Simulation summary

crystal, symmetry, case, theory, static dielectric constant, expt.
ordered Hf0.5Zr0.5O2, "Pc, No. 7", (001)-plane biaxial strain: -0.5%, DFT (r2SCAN), 23.1, "Hf0.5Zr0.5O2 (orthorhombic Pca2_1 (ferroelectric), Pca21): static permittivity 32 (film, 10 nm, 300 K, capacitance-electric field measurement)"